Computed values

When the (11-20) surface of Mg2Ag3In (P-3m1) (9.4 Å film) is calculated with GGA-PBEsol (remark: doubtful), the DOS near EF (about ±0.2 eV) is 0.420 states/eV per atom.

We ran SG4 on a neutral nitrogen vacancy in Hf4BN3 (No. 221) (32-atom simulation cell) and found that its DOS near EF (about ±0.4 eV) is 0.269 states/eV per atom.

When the (001) surface of Ra2ZrO4 (I4/mmm) (13.8 Å film) is calculated with HISS, the EA is 0.62 eV.

When a neutral rhodium vacancy in intermetallic Zr3IrRh2Zn3 (No. 157) (27-atom supercell, elemental reference states) is calculated with r²SCAN+SOC (remark: doubtful: it includes the strain energy of another functional's geometry), the ΔEf is 2.59 eV.

When the (010) surface of TeSe (P212121) (16.4 Å film) is calculated with PBEsol+D3(BJ), the work function Φ is 4.68 eV.

When the strontium magnesium tin oxide SrMg5Sn2O (No. 8) is calculated with SevenNet-l3i5 (machine-learned potential), the highest Γ-point phonon frequency of the simulation cell is 501.1 cm⁻¹ and the ΔE_mix vs. P-3m1 Sr6Sn2O and P-3m1 Mg6Sn2O is 40.23 meV/atom.

We ran HSEsol on a neutral gallium vacancy (12-fold site) in intermetallic ZrFeGa5 (No. 123) (28-atom simulation cell) and found that its DOS near EF (about ±0.4 eV) is 0.302 states/eV per atom.

We ran HSE06 on a (010)-oriented surface of Cd2HgS2Se (No. 44) (4.2 Å thin film) and found that its mean NN distance is 2.481 angstrom, its distance between the top and bottom atomic planes of the slab is 3.711 angstrom and its shortest interatomic contact is 2.453 angstrom.

When a (010)-oriented surface of strontium scandium copper telluride SrScCuTe3 (No. 11) (4.2 Å thin film) is calculated with optB88-vdW, the IP is 5.25 eV.

We ran GGA-PBEsol on a neutral sulfur self-interstitial in Y8GeSe3S3 (No. 166) (30-atom supercell, elemental reference states) and found that its ΔEf is -4.36 eV.

When In2SnGeGa2Te6 (Amm2) is calculated with LDA, the DOS near EF (about ±0.4 eV) is 0.427 states/eV per atom.

We ran HISS on a (101) surface slab of calcium chloride (ca. 14 Å thick, outermost chlorine exchanged for iodine) and found that its calculated band gap is 5.31 eV.

When the tantalum cobalt silicide Ta4CoSi (No. 97) is calculated with r²SCAN, the a is 6.155 angstrom and the unit cell dimension c is 4.973 angstrom.

We ran PET-OMat-S (machine-learned potential) on a (11-20)-oriented surface of intermetallic CoCu2 (No. 187) (7.4 Å thin film) and found that its surface energy γ is 1.85 J m⁻².

When the (11-20) surface of LiLa2TaO6 (R-3) (8.5 Å film) is calculated with GGA-PBEsol (remark: doubtful: the cells may differ in a second way, such as a distortion that only some of them made, so their differences needn't come from the stated change), the IP is 6.23 eV.

We ran AM05 on Zr6CN3 (No. 5) and found that its DOS near EF (about ±0.4 eV) is 0.404 states/eV per atom.

When a neutral vanadium vacancy in LaV2Si2C (No. 123) (24-atom simulation cell) is calculated with GGA-PBEsol, the DOS near EF (about ±0.4 eV) is 0.643 states/eV per atom, the spin polarisation in the vicinity of the Fermi level is -1.70 %, the total magnetization of the cell is 0.696 μ_B and the largest on-site spin moment is 0.350 μ_B.

When a tellurium atom occupying a tin lattice site in ilmenite-type zinc metastannate (1-in-8 replacement) is calculated with r²SCAN, the calculated maximum gap around the Fermi energy is 1.340 eV and the calculated ε(lowest unoccupied) − ε(highest occupied) is 1.340 eV. As measured, undoped ZnSnO3 (R-3) has an optical gap of 3.7 eV (at an unstated temperature, by optical absorption).

We ran r²SCAN+rVV10 on a neutral hafnium vacancy (site 3 of 3) in intermetallic Hf5Co4Pd (No. 123) (40-atom simulation cell) and found that its DOS near EF (about ±0.4 eV) is 0.551 states/eV per atom, its spin polarisation in the vicinity of the Fermi level is 38.64 %, its total magnetization of the cell is 16.77 μ_B and its largest on-site spin moment is 1.547 μ_B.

When a (100)-oriented surface of orthorhombic ruthenium diboride (5.7 Å thin film) is calculated with HSE06, the work function Φ is 5.16 eV.

We ran GGA-PBEsol on a (010)-oriented surface of intermetallic Ti4In (No. 71) (3.9 Å thin film) and found that its work function Φ is 3.76 eV.

We ran TM on a neutral iridium vacancy (site 3 of 3) in intermetallic MgMo4Ir5 (No. 123) (40-atom supercell, elemental reference states) (remark: doubtful: it includes the strain energy of another functional's geometry) and found that its ΔEf is 3.83 eV.

When a lead atom occupying a magnesium lattice site (site 2 of 3) in intermetallic SrMg9Y2 (No. 12) (1-in-27 replacement) is calculated with optPBE-vdW, the DOS near EF (about ±0.4 eV) is 0.797 states/eV per atom.

We ran HSE06 on the (110) surface of PbClBr (Pnma) (7.8 Å film) and found that its EA is 3.13 eV.